Computed values

We ran PET-OMAD-S (machine-learned potential) on rocksalt SnTe and found that its volume per atom is 31.0 Å³/atom. Experiment gives it a volume of 31.11 Å³/atom (diffraction).